DFT results

Crystal; Symmetry; Case; Method; Remark; Result; measured
hexagonal HfN2W; P-6m2, no. 187; -; PBE; -; "lattice constant a 2.946 angstrom; unit cell dimension c 5.914 angstrom; D_calc 14.58 g cm⁻³; average nearest-neighbor distance ⟨d_NN⟩ 2.209 angstrom; minimum first-shell coordination distance d_min of Hf 2.350 angstrom; distance from Hf to its farthest first-shell neighbor 2.350 angstrom"; -
rhombohedral AsLiO2; R-3m, no. 166; -; PBE; -; "D_calc 4.351 g cm⁻³; average nearest-neighbor distance ⟨d_NN⟩ 2.208 angstrom; lattice constant a 3.148 angstrom; unit cell dimension c 15.20 angstrom; average distance from the As site to its 6 nearest neighbors 2.201 angstrom"; -
MgZn3O4; Pm; -0.75% biaxial strain in the (010) plane; PBEsol+D3; -; m_e* 0.20 m0; -
tetragonal Al3Co; P4/mmm, no. 123; -; r2SCAN; without LO-TO splitting; ω_max(Γ) 330 cm^-1; -
monoclinic La4O4SSe; P2/m, no. 10; -; PBE; -; mean atomic volume 20.6 Å³ per atom; -
polar orthorhombic O2Zr; -; -; rigid-ion Morse (force field); -; bulk modulus B 283 GPa; O2Zr (phase not stated): bulk modulus 212 GPa
wurtzite AlSb; P63mc, no. 186; +2.4% (0001) biaxial strain; MACE-MPA-0 (machine-learned potential); -; mean atomic volume 30.9 Å³ per atom; unstrained AlSb (F-43m): volume 28.86 Å³/atom (diffraction)
BiS3Sb; -; ultrathin sheet, fixed BiSbSe3 cell; LDA; -; CBM depth below vacuum 5.88 eV; -